At the PBEsol level, Cr2GeC MAX phase (remark: in its own antiferromagnetic order) shows a magnetization M of 0.00 Bohr magnetons per atom. At the optB86b-vdW level, wulfenite (PbMoO4) shows a volume per atom of 15.0 Å³ per atom. In experiments on PbMoO4 (I41/a), the volume is 14.90 Å³/atom (diffraction). At the r2SCAN+rVV10 level, scheelite-type BaMoO4 [I41/a] shows an orientation-averaged shear modulus G of 26.5 GPa, an aggregate Young's modulus of 70.3 GPa, a ν_iso of 0.327, an elastic constant C11 of 103 GPa, an elastic constant C12 of 62.2 GPa and an elastic constant C13 of 48.6 GPa. At the PBEsol level, wurtzite-derived BeSiN2 shows a volume per atom of 8.3 Å³ per atom. Experiment gives it a volume of 8.36 Å³/atom (diffraction). At the G₀W₀@PBE level, calciotantite (CaTa4O11) (geometry optimized with r2SCAN) shows a calculated energy band gap of 5.26 eV. As measured, it has a band gap of 4.4 eV (powder). At the DD-r2SCANH with spin-orbit coupling level, scheelite SrWO4 (geometry optimized with r2SCAN) shows a calculated energy band gap of 7.55 eV. According to HSE06+D3, B3 BeTe has a volume per atom of 21.3 Å³ per atom. According to r2SCAN+rVV10, Gd2CuO4 [I4/mmm] has a volume per atom of 12.6 Å³ per atom. Experimentally, it has a volume of 12.85 Å³/atom (diffraction). At the r2SCAN+rVV10 level, trigonal Mg3Bi2 shows an orientation-averaged shear modulus G of 18.4 GPa, an aggregate Young's modulus of 48.2 GPa, a ν_iso of 0.310, an elastic constant C11 of 72.2 GPa, an elastic constant C12 of 36.2 GPa and an elastic constant C13 of 21.0 GPa. In the lab, it shows a shear modulus of 13.4 GPa (resonant ultrasound spectroscopy) and a Young's modulus of 36 GPa (by resonant ultrasound spectroscopy). At the RPBE level, Cr3Si-type Mo3Si shows an orientation-averaged shear modulus G of 126 GPa, an aggregate Young's modulus of 321 GPa, a ν_iso of 0.277, an elastic constant C11 of 450 GPa, an elastic constant C12 of 135 GPa and an elastic constant C13 of 135 GPa. Measurements on it find a Young's modulus of 304.11 GPa and a C11 of 505 GPa (single crystal, nanoindentation). According to BLYP, pyrochlore Yb2Ti2O7 has an elastic constant C33 of 299 GPa, an elastic constant C44 of 81.6 GPa and an elastic constant C66 of 81.6 GPa. At the r²SCAN level, LuMnO3 [P63cm, no. 185] shows an atomization energy per atom of 6.21 eV/atom. At the HSEsol level, RbFeMo2O8 [P-3m1, no. 164] (remark: in its own antiferromagnetic order) shows a magnetization M of 0.00 Bohr magnetons per atom. According to PBE+U, perovskite EuMnO3 has an elastic constant C33 of 235 GPa, an elastic constant C44 of 73.5 GPa and an elastic constant C66 of 87.0 GPa. According to r2SCANh, KI [Fm-3m, no. 225] has an orientation-averaged shear modulus G of 6.63 GPa, an aggregate Young's modulus of 16.9 GPa, a ν_iso of 0.272, an elastic constant C11 of 30.2 GPa, an elastic constant C12 of 3.4 GPa and an elastic constant C13 of 3.4 GPa. Measurements on it find a shear modulus of 6 GPa, a Young's modulus of 14 GPa, a Poisson's ratio of 0.29 (polycrystal, 298 K), a C11 of 27.1 GPa (ultrasonic pulse technique) and a C12 of 4.3 GPa (cubic, single crystal, 298 K). At the vdW-DF-cx level, rock-salt NiO shows a TO phonon frequency at Γ of 364 cm^-1. Experiment gives it a zone-centre TO phonon of 401 cm⁻¹ (298 K, infrared absorption). At the BLYP level, BiTeCl [P63mc, no. 186] (remark: it relaxed far from the starting structure) shows a calculated E_g (direct) of 1.69 eV. As measured, it has a band gap of 0.77 eV (an absorption edge that doping may raise slightly, at 5 K, by infrared transmission, on thin flakes). According to OFR2, NbSe3 [P21/m, no. 11] has an orientation-averaged shear modulus G of 22.4 GPa, an aggregate Young's modulus of 56.1 GPa, a ν_iso of 0.252, an elastic constant C11 of 40.1 GPa, an elastic constant C12 of 13.9 GPa and an elastic constant C13 of 21.9 GPa. Experimentally, it has a Young's modulus of 250 GPa (298 K, along chain axis, vibrating reed). According to r2SCAN+D3, T′-Nd2CuO4 [I4/mmm] (remark: the highest of several in any direction; with HSE06's ε∞) has a longitudinal optical phonon frequency at the Γ point of 629 cm^-1. At the RPBE level, Sr2Si5N8 [Pmn21] shows an E_form of -0.99 eV/atom. According to B3LYP, ilmenite-type NiTiO3 (geometry optimized at the r²SCAN+U level) has a calculated energy band gap of 4.35 eV. At the LAK level, HoPt3 [Pm-3m, no. 221] shows an E_form of -1.06 eV/atom. At the HSEsol level, chalcopyrite CdSiAs2 [I-42d, no. 122] shows a volume per atom of 23.3 Å³ per atom. At the AM05 level, SiB6 [Pm-3m] shows a lattice parameter along the a axis of 4.110 Å. Experiment gives it a = 4.13 Å (diffraction).